* Mo2SSe3 (P3m1): LDA formation energy -0.81 eV/atom
* InGaZnO4 (R3m), under biaxial strain of +2% in the (0001) plane: PBEsol energy relative to the unstrained cell 7.304 meV/atom, mean in-plane stress, positive in tension 4.828 GPa
* ordered GaTe0.25Se0.25S0.5 (P3m1), uniaxial [1-100] strain of +1%: PBE+D3(BJ) energy relative to the unstrained cell 0.581 meV/atom, uniaxial stress, positive in tension 0.832 GPa
* Sn3Ge3Si6N16 (P1), -2.25% biaxial strain in the (010) plane, other dimensions held: PBEsol (remark: doubtful) hole mass (harmonic mean over directions) 1.590 m_e
* Pb2NbSnO6 (P4/mmm): PBEsol density 8.859 g/cm³, mean distance to the nearest neighbour 2.182 Å, lattice constant a 4.077 Å, lattice constant c 8.144 Å, mean distance from the Nb site to its 6 nearest neighbours 2.016 Å
* rock-salt MgO, uniaxial [111] strain of +2%: WC theoretical smallest direct gap 4.476 eV [measured: unstrained MgO (rock-salt, Fm-3m): band gap = 8.0 eV (approximate value)]
* ordered Hf0.6Zr0.4C (C2/m), uniaxial [001] strain of +0.8%: PBE longest distance from C to its first shell of neighbours 2.353 Å, mean transverse strain -0.169 %
* ordered Ga0.5Al0.5As (P3m1), under biaxial strain of +1.2% in the (0001) plane: PBE electron effective mass 0.05 m_e
* ordered Sn0.5Ge0.5O (P4/nmm): rev-vdW-DF2 lattice constant a 3.730 Å, lattice constant c 9.279 Å, density 5.746 g/cm³, mean distance to the nearest neighbour 2.143 Å
* KCu2NbSe4 (Ama2), under biaxial strain of -2.4% in the (001) plane: PBE longest distance from Nb to its first shell of neighbours 2.473 Å, strain normal to the (001) plane 0.746 %
* 2H-AlP, +2% biaxial strain parallel to (0001), zero out-of-plane strain: PBEsol lowest optical phonon at the zone centre (negative if imaginary) 103.9 cm⁻¹, mean electronic relative permittivity 8.470 [measured: unstrained AlP (F-43m): electronic permittivity = 7.54]
* In2Ga2P3As (R3m), +1.5% uniaxial strain along [0001]: rSCAN hole mass (harmonic mean over directions) 0.165 m_e
* TiPd (R-3m): AM05 volume 15.2 Å³/atom [measured: TiPd (Pm-3m): volume = 16.08 Å³/atom (diffraction)]
* CdS (P3m1): PBE (remark: doubtful) mean electronic relative permittivity 6.188, long-wavelength refractive index (mean over directions) 2.488 [measured: CdS (P63mc): electronic permittivity = 5.32; CdS (greenockite, P63mc): refractive index = 2.506 (at 589 nm, anisotropic crystal)]
* CuAu-ordered Ga0.5Al0.5N: PW91 volume 11.4 Å³/atom
* wurtzite MgTe (P63mc): PET-OMAD-S (machine-learned potential) volume 33.3 Å³/atom [measured: volume = 32.42 Å³/atom (diffraction)]
* NaBe2BO3F2 (R32): HSE06@PBE theoretical smallest direct gap 7.394 eV
* Li2N3 (C2/m): PBE+D3(BJ) theoretical band gap 0.00 eV
* Sn3Ge4Se4Te3 (R3m): PBE (remark: doubtful: the gap is so narrow that the bands may be inverted) hole mass (harmonic mean over directions) 0.106 m_e
* TiO2-II (Pbcn), under biaxial strain of +0.5% in the (010) plane: PET-MAD-S 1.6+D3(BJ) (machine-learned potential) volume 10.2 Å³/atom [measured: unstrained TiO2 (P42/mnm): volume = 10.39 Å³/atom (300 K, diffraction)]
* CuMn7C2 (P4/mmm): r2SCAN magnetic moment 1.88 μB/atom
* Ti2HfMoC4 (C2/m), -1.2% uniaxial strain along [010]: PBEsol volume 10.4 Å³/atom
* YSi (Fm-3m): PBE density of states within about 0.2 eV of the Fermi level 0.892 states/eV per atom, mean Fermi velocity 5.367 10⁵ m/s, energy relative to the Cmcm structure 387.4 meV/atom
* Pb3MgSnS5 (I4mm), under biaxial strain of +3% in the (100) plane: SevenNet-l3i5 (machine-learned potential) energy relative to the unstrained cell 8.800 meV/atom, mean in-plane stress, positive in tension 1.626 GPa
* Mn2SnTiO6 (R3): MACE-MPA-0 (machine-learned potential) lowest optical phonon at the zone centre (negative if imaginary) 136.9 cm⁻¹
* Cu3GeO4 (Cm), in the unit cell of Sn3GeO4: rev-vdW-DF2 mean distance to the nearest neighbour 1.889 Å, mean distance from the Cu site to its 4 nearest neighbours 2.087 Å
* MoSnTe4 (P3m1): vdW-DF-cx (remark: doubtful: it includes the strain energy of another functional's geometry) formation energy 0.02 eV/atom
* FeSi-type RuSi: r2SCAN (remark: without LO-TO splitting) highest zone-center phonon 448 cm-1
* CuGaBTe4 (I-4), uniaxial [001] strain of -3%: r2SCAN+D3(BJ) density of states within about 0.2 eV of the Fermi level 0.407 states/eV per atom
* Hg6S5Se (P3m1): PET-MAD-S 1.6 (machine-learned potential) bulk modulus 52 GPa
* Sn3STe2 (P-3m1): SevenNet-l3i5 (machine-learned potential) volume 29.8 Å³/atom
* MoCrO3F2 (P21/m): PBE+U lattice constant a 3.717 Å, lattice constant b 10.02 Å, lattice constant c 5.438 Å, β of the conventional cell 106.4 °